| Compound | Symmetry | Case | Method | Mean atomic volume [A^3/atom] | experiment |
|---|---|---|---|---|---|
| MoSSe | P-6m2 | P-6m2 order with 30% unlike pairs | LDA | 18 | - |
| Co3Sn2S2 | R-3m | +4.5% biaxial strain in the (10-10) plane | GGA-PBE | 17 | unstrained Co3Sn2S2 (R-3m): volume = 15.54 Å³/atom (diffraction) |